Simulation summary

| compound | space group | case | method | remark | result | measured |
|---|---|---|---|---|---|---|
| Sr2CaNBi | P4/mmm | - | r²SCAN | - | length of lattice vector a 5.227 Å; lattice parameter c 4.931 Å; density 5.403 g/cm3; mean NN distance 2.750 Å; Ca–neighbour distance averaged over the 2 closest atoms 2.465 Å | - |
| TiSe | P-6m2 | - | r²SCAN | - | length of lattice vector a 3.420 Å; lattice parameter c 3.383 Å; density 6.144 g/cm3; mean NN distance 2.600 Å; Se–neighbour distance averaged over the 6 closest atoms 2.600 Å | - |
| Sc2TeSe | R3m | - | r²SCAN | - | length of lattice vector a 3.904 Å; lattice parameter c 20.70 Å; density 5.406 g/cm3; mean NN distance 2.765 Å; Sc–neighbour distance averaged over the 6 closest atoms 2.844 Å | - |
| Po2Bi2S | - | two-dimensional (2D) nanosheet | HSE06+D3 | - | length of lattice vector a 4.289 Å; mean NN distance 3.040 Å; vertical distance between the top and bottom atoms 7.108 Å | - |
| YGaCO | P63mc | - | HSE06 | - | length of lattice vector a 3.463 Å; lattice parameter c 10.47 Å; density 5.700 g/cm3; mean NN distance 2.056 Å; Ga–neighbour distance averaged over the 4 closest atoms 2.070 Å | - |
| WIr2 | C2/m | - | r²SCAN | - | length of lattice vector a 10.03 Å; b-axis length 2.760 Å; lattice parameter c 6.554 Å; density 21.45 g/cm3; mean NN distance 2.710 Å; conventional-cell β 104.0 degrees | - |
| 1T-NbSe2 | - | - | r2SCAN+D3(BJ) | - | length of lattice vector a 3.481 Å; lattice parameter c 6.238 Å; density 6.363 g/cm3; mean NN distance 2.598 Å; Se–neighbour distance averaged over the 3 closest atoms 2.598 Å | a = 3.53, c = 6.29 Å (CdI2 type, listed with 1050 C); NbSe2 (P63/mmc): density 6.28 g/cm³ |
| Ca2Ir3Pb | R-3m | - | GGA-PBEsol | - | length of lattice vector a 5.507 Å; lattice parameter c 13.30 Å; density 12.32 g/cm3; mean NN distance 2.879 Å; Ir–neighbour distance averaged over the 6 closest atoms 2.745 Å | - |
| ZrNiCuAl | P-3m1 | - | r²SCAN | - | length of lattice vector a 4.140 Å; lattice parameter c 8.021 Å; density 6.707 g/cm3; mean NN distance 2.513 Å; Zr–neighbour distance averaged over the 14 closest atoms 2.893 Å | - |
| rocksaline MgMoN2 | - | - | r²SCAN | - | length of lattice vector a 2.911 Å; lattice parameter c 10.52 Å; density 6.379 g/cm3; mean NN distance 2.127 Å; Mo–neighbour distance averaged over the 6 closest atoms 2.120 Å | a = 2.924 Å (powder XRD) |
| AgO | C2/m | - | r2SCAN+D3(BJ) | doubtful: two programs disagree under rev-vdW-DF2 | length of lattice vector a 6.097 Å; lattice parameter c 6.048 Å | - |
| YCo2Si | Cmcm | - | GGA-PBEsol | - | length of lattice vector a 3.866 Å; b-axis length 16.27 Å; lattice parameter c 3.789 Å; density 6.548 g/cm3; mean NN distance 2.403 Å; Si–neighbour distance averaged over the 5 closest atoms 2.268 Å | - |
| Sc4RuCo | I422 | - | r²SCAN | - | length of lattice vector a 6.311 Å; lattice parameter c 5.775 Å; density 4.907 g/cm3; mean NN distance 2.732 Å; Ru–neighbour distance averaged over the 10 closest atoms 2.763 Å | - |
| MnFe3 | P4/mmm | - | GGA-PBEsol | - | length of lattice vector a 2.776 Å; lattice parameter c 5.647 Å; density 8.488 g/cm3; mean NN distance 2.415 Å; Fe–neighbour distance averaged over the 8 closest atoms 2.420 Å | - |
| Sc3Ru2Co | P4/mmm | - | GGA-PBEsol | - | length of lattice vector a 3.142 Å; lattice parameter c 9.386 Å; density 7.098 g/cm3; mean NN distance 2.710 Å; Co–neighbour distance averaged over the 8 closest atoms 2.698 Å | - |
| CsTbS2 | R-3m | - | GGA-PBEsol | - | length of lattice vector a 4.061 Å; lattice parameter c 23.76 Å; density 5.227 g/cm3; mean NN distance 2.926 Å; Tb–neighbour distance averaged over the 6 closest atoms 2.757 Å | a = 4.102, c = 24.004 Å |
| Ge2SeTe | - | two-dimensional (2D) nanosheet, two layers, turned 180°, Se over a deeper Ge | rev-vdW-DF2 | - | length of lattice vector a 3.936 Å; mean NN distance 2.691 Å; vertical distance between the top and bottom atoms 13.21 Å; centre-to-centre interlayer spacing 7.898 Å | - |
| Rb2ZrI6 | Fm-3m | - | HSE06 | - | length of lattice vector a 11.77 Å; density 4.168 g/cm3; mean NN distance 3.148 Å; nearest-neighbor distance averaged over I atoms 2.858 Å | - |
| BaCoRhP2 | I-4m2 | - | r²SCAN | - | length of lattice vector a 3.831 Å; lattice parameter c 12.77 Å; density 6.401 g/cm3; mean NN distance 2.492 Å; P–neighbour distance averaged over the 4 closest atoms 2.280 Å | - |
| V4Cr | R-3m | - | r²SCAN | - | length of lattice vector a 4.161 Å; lattice parameter c 12.83 Å; density 6.621 g/cm3; mean NN distance 2.507 Å; V–neighbour distance averaged over the 8 closest atoms 2.564 Å | - |
| AgPSe | Pnma | - | r²SCAN | - | length of lattice vector a 12.41 Å; b-axis length 3.651 Å; lattice parameter c 6.014 Å; density 5.308 g/cm3; mean NN distance 2.291 Å; P–neighbour distance averaged over the 4 closest atoms 2.319 Å | - |
| HfZr2N | Cmc21 | - | r²SCAN | - | length of lattice vector a 3.232 Å; b-axis length 17.01 Å; lattice parameter c 5.200 Å; density 8.712 g/cm3; mean NN distance 2.241 Å; nearest-neighbor distance averaged over Zr atoms 2.291 Å | - |
| CoSe | - | sheet, two layers, turned 180°, Se over Se | r2SCAN+rVV10 | - | length of lattice vector a 3.679 Å; mean NN distance 2.261 Å; vertical distance between the top and bottom atoms 9.457 Å; centre-to-centre interlayer spacing 6.397 Å | - |
| TaNbCSe2 | - | two-dimensional (2D) nanosheet, two layers, turned 180°, Se over Nb | r2SCAN+D3(BJ) | - | length of lattice vector a 3.321 Å; mean NN distance 2.386 Å; vertical distance between the top and bottom atoms 14.88 Å; centre-to-centre interlayer spacing 9.009 Å | - |